Calculated properties

A 2D sheet of WMoSe4 (space group C2/m) (2 layers) was studied in LDA, where its calculated lowest direct bandgap equals 1.427 eV. As measured, bulk WMoSe4 (alloy, P63/mmc) has a smallest direct gap of 1.56 eV (optical absorption at room temperature).
Mg2ZnO3(010) (space group Immm) (4.3 Å film) was studied in r2SCAN+rVV10, where its CBM depth below vacuum equals 2.3 eV.
Within r2SCAN, Si substituting for As in Pd5CdAs (space group P4/mmm) (1 in 4) is found to have an a-axis lattice constant of 4.007 Å, a c-axis lattice parameter of 7.012 Å, a doped-site bond distance d_avg, averaged over the 8 nearest neighbours of 2.443 Å and a volumetric strain based on volume per atom of -0.773 %.
Within PBE, the (001) surface of In (space group I4/mmm) (13.9 Å film) is found to have an average nearest-neighbor distance ⟨d_NN⟩ of 3.345 Å and a slab thickness between the outermost nuclei of 11.59 Å.
Sn2SSe(11-20) (space group R-3m) (8.3 Å film) was studied in PBEsol, where its CBM depth below vacuum equals 3.8 eV.
Within PET-OMAD-S+D3(BJ) (machine-learned potential), InGaP2 (space group Amm2) is found to have a formation energy of -0.2 eV/atom.
Within PET-MAD-S 1.6 (machine-learned potential), MgTiB4 (space group P6/mmm) (remark: without LO-TO splitting) is found to have an ω_max(Γ) of 760 cm⁻¹.
Within revPBE, Pt2SSe3 (space group Cm) (remark: doubtful: it includes the strain energy of another functional's geometry) is found to have a formation energy of -0.3 eV/atom.
A neutral K vacancy in KMgP (space group P4/nmm) (24-atom cell) was studied in PBEsol, where its average outward displacement of the defect's nearest neighbors equals -0.056 Å and its maximum displacement of a host atom from its unrelaxed position equals 0.164 Å.
α-cristobalite SiO2 (space group P41212) was studied in PBE, where its a-axis lattice constant equals 5.075 Å, its c-axis lattice parameter equals 7.074 Å, its volumetric mass density equals 2.191 g/cc, its average nearest-neighbor distance ⟨d_NN⟩ equals 1.636 Å and its shortest interatomic contact equals 1.636 Å. In the lab, SiO2 (P41212) shows a = 4.969, c = 6.926 Å (α-cristobalite, 303 K) and a density of 2.26 g/cm³ (cristobalite, X-ray density, phase in fly ash sintered at 1200 C, X-ray diffraction).
A 2D sheet of As2Si3O9 (space group P63/m) (2 layers) was studied in PBE+D3(BJ), where its cleavage energy equals 0.5 J m-2.
Cu4Br3Cl (space group P-43m) was studied in r2SCAN, where its volume equals 22 Å^3/atom.
A-type yttrium oxide(0001) (space group P-3m1) (11.6 Å film) was studied in r2SCAN, where its calculated lowest direct bandgap equals 4.867 eV. In the lab, bulk Y2O3 (Ia-3) shows a band gap of 5.7 eV.
Zr3CN (space group R3c) was studied in PBE (remark: doubtful: it includes the strain energy of another functional's geometry), where its formation energy equals -1.1 eV/atom.
Within MACE-MPA-0+D3(BJ) (machine-learned potential), Y(Sr) in SrH4O3 (space group Pmc21) (1 in 4) is found to have a substitution energy E_sub of -0.9 eV.
gallium phosphate (space group I-4) was studied in LDA, where its calculated bandgap energy equals 4.5 eV. As measured, GaPO4 (P3121) has a band gap of 7.1 eV.
Sb(Bi) in cubic sodium bismuthide (1 in 8) was studied in PBE+D3(BJ) (remark: doubtful: it includes the strain energy of another functional's geometry), where its substitution energy E_sub equals -0.2 eV.
Within PBEsol+D3, Sb4Se3Te3(010) (space group C2/m) (6.2 Å film) is found to have an ionization potential (IP) of 4.7 eV.
C54 titanium disilicide (space group Fddd) was studied in AM05, where its near-Fermi-level density of states (DOS, window half-width ≈ 0.4 eV) equals 0.354 states/eV per atom.
Ge5SSeTe3(010) (space group Cm) (4.1 Å film) was studied in LDA (remark: doubtful: it includes the strain energy of another functional's geometry), where its surface energy per unit area equals 0.4 J m-2.
F(O) (4-fold site) in A-type lanthanum oxide (1 in 18) was studied in r2SCAN (remark: doubtful: it includes the strain energy of another functional's geometry), where its substitution energy E_sub equals 1.0 eV.
Within optB86b-vdW, rock-salt indium nitride(110) (11.5 Å film) is found to have an electron work function of 4.7 eV.
In2SeS (space group Pmn21) was studied in PBE, where its a-axis lattice constant equals 4.089 Å, its b-axis lattice constant equals 4.980 Å, its c-axis lattice parameter equals 10.86 Å, its volumetric mass density equals 5.116 g/cc, its average nearest-neighbor distance ⟨d_NN⟩ equals 2.589 Å and its shortest interatomic contact equals 2.545 Å.
Within r2SCAN, Sb(Ge) in rutile germanium dioxide (space group P42/mnm) (under -2% of biaxial strain in the (001) plane, 1 in 8) (remark: doubtful: it includes the strain energy of another functional's geometry) is found to have a substitution energy E_sub of 2.9 eV.
Within PET-OMat-S (machine-learned potential), InGaAl4As6 (space group C222) is found to have a formation energy of -0.4 eV/atom.
Within PBE, neutral V(Si) (site 1 of 2) in YSi2TaO8 (space group I-4m2) (36-atom cell) is found to have an average outward displacement of the defect's nearest neighbors of -0.253 Å and a maximum displacement of a host atom from its unrelaxed position of 0.536 Å.
A (100) film of In2NP (about 8 Å thick (on the ordered crystal's own axes)) was studied in PBEsol, where its calculated lowest direct bandgap equals 0.922 eV.
A 2D sheet of Zn2NCl (space group R3m) (2 layers) was studied in LDA (remark: doubtful: the k-mesh, or the interpolation on it, may be too coarse), where its electron work function equals 4.1 eV.
Within PET-OMAD-S+D3(BJ) (machine-learned potential), a sheet of HfZrS4 (space group C2/m) (1 layer) is found to have a cleavage energy of 0.7 J m-2.
Within r2SCAN, P(C) in TiNbC2 (space group R-3m) (1 in 14) is found to have an a-axis lattice constant of 3.155 Å, a c-axis lattice parameter of 15.43 Å, a doped-site bond distance d_avg, averaged over the 6 nearest neighbours of 2.378 Å and a volumetric strain based on volume per atom of 3.349 %.
Within rVV10, a sheet of molysite (FeCl3) (space group R-3) (1 layer) (remark: not the ground state) is found to have an ionization potential (IP) of 7.3 eV.
NiCuZn2 (space group Pmmm) (under -2.4% of biaxial strain in the (010) plane ({001} on the underlying tetragonal axes)) was studied in PBEsol, where its near-Fermi-level density of states (DOS, window half-width ≈ 0.4 eV) equals 0.385 states/eV per atom.